In2GaAsSb2 [Imm2] by PET-OMat-S (machine-learned potential) -> formation energy -0.14 eV per atom
Al2Cu3Ru3 [R-3m] by SevenNet-l3i5 (machine-learned potential) -> shear modulus (Hill average) 27.77 GPa, Young's modulus (Hill average) 78.84 GPa, elastic constant C11 257.4 GPa, elastic constant C12 140.7 GPa, elastic constant C13 102.1 GPa, elastic constant C33 266.5 GPa
CoFeLa2O6 [P-1], +4.5% strain applied along the [100] axis by PBEsol -> largest spin moment on one atom 3.545 μB, energy relative to the unstrained cell 14.97 meV/atom, uniaxial stress, positive in tension 9.561 GPa
MoS4Zr, 2D form by PBE -> work function 6.19 eV
Hf2Ni3Si4 [Cmce], biaxial ε_∥ = +1%, (001) plane by PET-MAD-S 1.6 (machine-learned potential) -> volume 13.4 Å³ per atom
CaFeO6Y2 [R-3] by PBEsol -> largest spin moment on one atom 1.730 μB
CaF2-type nickel disilicide, +2.4% strain applied along the [001] axis by PET-OMat-S (machine-learned potential) -> volume 13.4 Å³ per atom [expt.: unstrained NiSi2 (Fm-3m): volume 13.17 Å³/atom (diffraction)]
TaVS5 [P2/m], at 6 GPa by PBEsol -> volume 17.5 Å³ per atom